{"compound": "Rb2HfBr6", "space_group": "Fm-3m, #225", "method": "GGA-PBE", "magnetic moment per atom [μB/atom]": 0.00}
{"compound": "LuBiO2Se", "space_group": "P21/m, #11", "method": "HSE", "calculated Eg^dir [eV]": 3.24}
{"compound": "double perovskite Ca2MnReO6", "method": "r2SCAN+rVV10", "atomic volume [A^3/atom]": 11.5}
{"compound": "PdI2Br", "space_group": "C2, #5", "method": "r2SCAN+rVV10", "calculated energy band gap [eV]": 0.00}
{"compound": "LuRhSn", "space_group": "P-62m, #189", "method": "r²SCAN", "magnetic moment per atom [μB/atom]": 0.00}
{"compound": "ScNiSi", "space_group": "Pnma, #62", "method": "r²SCAN", "atomic volume [A^3/atom]": 14.7, "measured": "volume = 14.81 Å³/atom (diffraction)"}
{"compound": "NbTe2Br6", "space_group": "P-1", "method": "r2SCAN+rVV10", "E_f [eV/atom]": -0.71}
{"compound": "Mg4Ni2Be", "space_group": "I4/mmm, #139", "method": "r2SCAN+rVV10", "magnetic moment per atom [μB/atom]": 0.00}